Computed values

PBEsol run on Nb3Ta3HfC7 [R3m, No. 160], under an applied pressure of 5 GPa finished: cell volume per atom = 11.0 Å³ per atom
revTPSS run on mercury(II) telluride [P63/mmc, No. 194], under an applied pressure of 4 GPa finished: cell volume per atom = 31.6 Å³ per atom; vs observed: HgTe (F-43m) at ambient pressure: volume = 33.50 Å³/atom (diffraction)
CHGNet 0.3.0 (machine-learned potential) run on Ir2Rh4Al3Ga3 [Pmmm], +0.8% uniaxial strain along [100] finished: cell volume per atom = 13.9 Å³ per atom
r2SCAN+D3(BJ) run on PtZrSSe3 [Pm, No. 6] finished: cell volume per atom = 22.4 Å³ per atom
PET-OMat-S+D3(BJ) (machine-learned potential) run on titanite-type CaGe2O5 [C2/c, No. 15], under biaxial strain of +1.2% in the (100) plane finished: cell volume per atom = 11.8 Å³ per atom; vs observed: unstrained CaGe2O5 (P1): volume = 11.28 Å³/atom (diffraction)
HSE06 run on AgTeS2 [Pmn21] finished: cell volume per atom = 25.0 Å³ per atom
PBEsol run on Mn3Pt [Pm-3m], spins up-up-down finished: cell volume per atom = 12.2 Å³ per atom
MACE-MPA-0+D3(BJ) (machine-learned potential) run on C8H20Cu2I2N4S4 [P-1, No. 2], under an applied pressure of 1 GPa finished: cell volume per atom = 11.9 Å³ per atom; vs observed: C8H20Cu2I2N4S4 (P-1) at ambient pressure: volume = 12.75 Å³/atom (296 K, diffraction)